Computed values

DFT-PBEsol predicts that tetragonal RhCuAl4 [I422] (remark: doubtful: it includes the strain energy of another functional's geometry) has a formation energy of -0.40 eV atom⁻¹. rev-vdW-DF2 gives orthorhombic GaAl2 [Immm] (remark: doubtful: it includes the strain energy of another functional's geometry) a formation energy of 0.03 eV atom⁻¹. r²SCAN+D3(BJ)-ATM predicts that hexagonal W6MoN7 [P-6m2] has a formation energy of -0.24 eV atom⁻¹. DFT-PBE predicts that rhombohedral lanthanum aluminium oxide [R-3c] has a formation energy of -3.24 eV atom⁻¹. Experimentally, it has a formation enthalpy of -1801.6 kJ/mol (perovskite, 298 K). PBE+D3 gives monoclinic MgGa2SnN4 [Pm] (remark: doubtful: the cell isn't fully relaxed) a formation energy of -0.41 eV atom⁻¹. PBE+D4 predicts that rhombohedral In2PSb [R-3m] (remark: doubtful: it includes the strain energy of another functional's geometry) has a formation energy of -0.03 eV atom⁻¹. PET-OMat-S (machine-learned potential) gives 1T-vanadium(IV) sulfide [P-3m1] (remark: doubtful: it includes the strain energy of another functional's geometry) a formation energy of -0.86 eV atom⁻¹. PW91 gives MgCuAl2 [Cmcm] (remark: doubtful: it includes the strain energy of another functional's geometry) a formation energy of -0.21 eV atom⁻¹. In the lab, it shows a formation enthalpy of -63.3 kJ/mol. DFT (LDA) predicts that NaGaTe2 [I-42d] has a formation energy of -0.54 eV atom⁻¹. WC gives NiPtCd2Al8 [P2/m] a formation energy of -0.23 eV atom⁻¹. r²SCAN+rVV10 gives HfSnO4 [C2/m] (remark: doubtful: it includes the strain energy of another functional's geometry) a formation energy of -2.92 eV atom⁻¹. PET-OMat-S (machine-learned potential) gives an atomically thin sheet of 4Hb-tantalum(IV) selenide [P6_3/mmc] (1 layer) (remark: doubtful: it includes the strain energy of another functional's geometry) a formation energy of -0.79 eV atom⁻¹. SevenNet-l3i5 (machine-learned potential) gives tetragonal YZnAsO [P4/nmm] a formation energy of -1.82 eV atom⁻¹. DFT-PBEsol predicts that θ-tantalum(III) nitride [P-6m2] has a formation energy of -1.36 eV atom⁻¹. In experiments on TaN (phase not stated), the formation enthalpy is -252.3 kJ/mol (298 K). PBE+D3 predicts that monoclinic Ba4Zn2AsPBi2 [Cm] (remark: doubtful: it includes the strain energy of another functional's geometry) has a formation energy of -0.81 eV atom⁻¹. PET-OMAD-S (machine-learned potential) predicts that trigonal ScAlN2 [P3m1] has a formation energy of -1.55 eV atom⁻¹.